Calculated properties

H₃Mn₄O₈ (No. 6) / r2SCAN+U / computed least direct gap: 1.35 eV
H₆NiV₂ (No. 8) / DFT (r2SCAN) / shear modulus: 49 GPa / Young's modulus: 127 GPa
CaCuS₂Sn (No. 6) / DFT (r2SCAN) / volume: 21.4 Å³/atom
O₂P₂Sr₅ (No. 46) / r2SCAN+rVV10 / energy of formation: -2.04 eV/atom
BiNbSe4 (P-1) / r2SCAN+rVV10 / density: 6.36 g/cm³ / energy above competing phases: 74 meV/atom / cohesive energy: 3.98 eV/atom
MnPd (No. 123) / DFT (r2SCAN) / energy of formation: -0.39 eV/atom
GePtS₃ (No. 62) / vdW-DF-cx / net moment: 0.00 μB/atom
tetragonal AsCu₃S₄(111) slab / r2SCAN+rVV10 / surface energy: 0.54 J/m2
CrCoNiCuH4 (I-4m2) / DFT (r2SCAN) / energy of formation: 0.09 eV/atom
BeGa₂N₄Si (No. 156) / DFT (r2SCAN) / computed least direct gap: 1.73 eV
CuFeIn₂O₅ (No. 187) / r2SCAN+U+rVV10 / largest atomic moment: 3.82 μB / magnetisation: 0.00 T / lead of parallel spins over the best other order: -200 meV per magnetic atom
Co₆SiTa₆ (No. 194) / r2SCAN+DMFT at 600 K with a fixed double counting / magnetic ions' share of the states at the poorer edge of the gap by DMFT, taken as 0 if there is no gap or a wide band sets it: 0.00 %
oP10-B₄Cr / DFT (r2SCAN) / shear modulus: 280.6 GPa / Young's modulus: 632 GPa
Al₂NbTe₆V (No. 2) / r2SCAN+rVV10 / volume: 28.2 Å³/atom
AlHfMn₃Nb (No. 186) / DFT (r2SCAN) / volume: 15.5 Å³/atom
BCu₃O₅ (No. 14) / r2SCAN+U / net moment: 0.00 μB/atom
B₂CaO₄ (No. 4) / DFT (r2SCAN) / density: 3.33 g/cm³ / energy above competing phases: 49 meV/atom / cohesive energy: 6.54 eV/atom; vs expt.: B2CaO4 (II, Pccn): density = 2.885 g/cm³ (high-pressure form)
N₃TaTi (No. 12) / DFT (r2SCAN) / volume: 12.3 Å³/atom
Ga₂Mn₃Pt(112̄0) slab (No. 187) / DFT (r2SCAN) / surface energy: 1.31 J/m2
AuInO₄Zn₂(202̄1) slab (No. 187) / DFT (r2SCAN) / surface energy: 1.16 J/m2
Co₁₅CrZr₈ (No. 166), double counting: fixed, bands: pbesol, kelvin: 600 / PBEsol+DMFT at 600 K with a fixed double counting / magnetic ions' share of the states at the poorer edge of the gap by DMFT, taken as 0 if there is no gap or a wide band sets it: 0.00 %
BrO₄P (No. 82) / DFT (r2SCAN) / net moment: 0.00 μB/atom
AuGaO₅Si (No. 12) / DFT (r2SCAN) / net moment: 0.00 μB/atom
Co₇Fe₆Ni₁₀O₄₀Si₇ (No. 8) / DFT (r2SCAN) / energy of formation: -1.82 eV/atom
CoCuO₂ (No. 2) / r2SCAN+U / energy of formation: -0.85 eV/atom
GeNiO₅Pt (No. 7) / r2SCAN+U (remark: the magnetic order is undecided) / net moment: 0.00 μB/atom
B₂BiSe₆ (No. 13) / r2SCAN+rVV10 / energy of formation: -0.20 eV/atom
PrPtSi (No. 194) / DFT (r2SCAN) (remark: with spin-orbit coupling) / energy above competing phases: 32 meV/atom
BiGa₅P₄ (No. 82) / r2SCAN+rVV10 / net moment: 0.00 μB/atom
LiMg₂N₇Si₄ (No. 4) / hybrid DFT (HSE06) / net moment: 0.00 μB/atom
PdGaS3 (C2/m) / r2SCAN+rVV10 / energy of formation: -0.54 eV/atom
cubic GeSe / DFT-PBEsol / bulk modulus: 66 GPa; vs expt.: GeSe (Pnma): bulk modulus = 37.9 GPa